{"compound": "KCaBr3", "space_group": "Cmcm, no. 63", "method": "HSE", "calculated bandgap [eV]": 5.71}
{"compound": "murdochite-type Ni6MnO8", "space_group": "Fm-3m, no. 225", "experiment": "volume = 9.60 Å³/atom (diffraction)", "method": "r²SCAN", "cell volume per atom [Å3/atom]": 9.5}
{"compound": "V3N2", "space_group": "R-3c, no. 167", "system": "neutral vacancy on the N sublattice (v(N))", "method": "r²SCAN", "vacancy-induced change in total magnetic moment [Bohr magnetons]": 0.00}
{"compound": "Cd3Se2S", "space_group": "Cc, no. 9", "method": "HSE", "calculated Eg^dir [eV]": 1.69, "bandgap calculated with spin–orbit coupling (SOC) [eV]": 1.59}
{"compound": "cubic PbTiO3", "space_group": "Pm-3m", "method": "r²SCAN", "energy of the next band above the CBM at the same k-point, relative to the CBM [eV]": 0.00, "minimum splitting between the top two valence bands near the VBM [eV]": 1.01, "mh* along the lightest direction [mₑ]": 0.49, "mh* along the heaviest direction [mₑ]": 0.49, "splitting between the spin-up and spin-down valence band maxima [eV]": 0.00, "splitting between the top two valence bands at the VBM [eV]": 1.10}
{"compound": "Fe9Al15O32", "space_group": "C2/m", "system": "neutral Al vacancy", "method": "r²SCAN", "vacancy-induced change in total magnetic moment [Bohr magnetons]": 0.51}
{"compound": "Zr5TiN6", "space_group": "Cmcm", "method": "r²SCAN", "magnetic moment per atom [μB/atom]": 0.00}
{"compound": "SrPtZn", "space_group": "Cmcm, no. 63", "method": "r²SCAN", "calculated bandgap [eV]": 0.00}